Simulation summary

According to HSE06@PBE, SiGeO₄ in I4₁md, No. 109 (-1% uniaxial strain along [001]) has a computed minimum vertical band gap of 5.136 eV.
According to hybrid DFT (HSE06), MgCaAsBr in Pmm2, No. 25 has a computed minimum vertical band gap of 2.053 eV.
According to DFT-PBE, ZrHfGe₂O₈ in I4̄, No. 82 (-2% biaxial strain in the (001) plane) has a computed minimum vertical band gap of 4.368 eV.
At the hybrid DFT (HSE06) level, Cd₂PbTe₃ in P3m1, No. 156 (on the lattice of HgCd2Te3) shows a computed minimum vertical band gap of 1.870 eV.
At the HSE06@PBE level, monoclinic hafnium oxide shows a computed minimum vertical band gap of 5.932 eV. In the lab, it shows a smallest direct gap of 5.61 eV (monoclinic, powder, 300 K, diffuse reflectance).
At the GW (G0W0 from PBE) level, GaAlN2 in P3m1 (+0.75% biaxial strain in the (0001) plane) shows a computed minimum vertical band gap of 3.796 eV.
According to PBEsol0, Hg₂Cd₄S₃Se₃ in P3m1, No. 156 has a computed minimum vertical band gap of 1.459 eV.
At the GW (G0W0 from PBEsol) level, β-HGaO2 in Pmn21 shows a computed minimum vertical band gap of 5.499 eV. Measurements on HGaO2 (α, Pnma) find an optical gap of 5.27 eV (direct allowed transition, sol-gel dip-coated film on quartz, UV-VIS absorption).
At the HSE06@PBE level, Sr2HfZrO6 in I4/m shows a computed minimum vertical band gap of 5.832 eV.
According to HSE06@PBE, Sn₂AlLiP₄ in I4̄, No. 82 (at 3 GPa) has a computed minimum vertical band gap of 2.041 eV.
According to HSE06@PBE, MgB₂I₈ in P3̄m1, No. 164 has a computed minimum vertical band gap of 1.750 eV.
At the GW (G0W0 from PBE) level, SnWO5 in Pm shows a computed minimum vertical band gap of 2.151 eV.
According to revPBE, InGa2AlO6 in R3 has a computed minimum vertical band gap of 2.585 eV.
According to PBE+U, TiSiO4 in F-43m (started as I-4) has a computed minimum vertical band gap of 4.279 eV.
At the HSE06@PBE level, W4S5Se3 in Cm shows a computed minimum vertical band gap of 1.850 eV.
According to DFT-PBEsol, alpha-quartz silica in P3₂21, No. 154 has a computed minimum vertical band gap of 5.991 eV. Experiment gives SiO2 (P42/mnm) an optical gap of 8.75 eV (single crystal, 290 K, optical absorption threshold).